Calculated properties

| compound | symmetry | case | expt. | theory | incompressibility [GPa] |
|---|---|---|---|---|---|
| orthorhombic Pd2Pt3Fe | #47 | - | - | MACE-MPA-0 (machine-learned potential) | 209 |
| HfC | Fm-3m | on the lattice of NbC | unstrained HfC (Fm-3m): bulk modulus = 242 GPa (room-temperature experiment of Brown et al. 1966) | PET-OMat-S (machine-learned potential) | 342 |
| orthorhombic Al6CuNi5 | #65 | - | - | EAM (force field) | 79 |
| Zr3Ta3In4 | Amm2 | - | - | PET-OMat-S (machine-learned potential) | 117 |
| Y2ScInN4 | Cm | - | - | DFT (PBEsol) | 175 |
| monoclinic TaW2Si3 | #8 | - | - | PET-OMAD-S (machine-learned potential) | 215 |
| GeCS4 | I-4 | - | - | DFT (PBEsol) | 35 |
| half-Heusler NiScSb | - | - | - | PBEsol+U | 115 |
| MgHgO2 | P3m1 | - | - | DFT (PBEsol) | 100 |
| Rh2P | Fm-3m | - | - | vdW-DF-cx | 240 |
| orthorhombic SnInO3Br | #47 | - | - | MACE-MPA-0 (machine-learned potential) | 97 |
| monoclinic Ga3In2P3As2 | #8 | - | - | PET-OMAD-S+D3(BJ) (machine-learned potential) | 72 |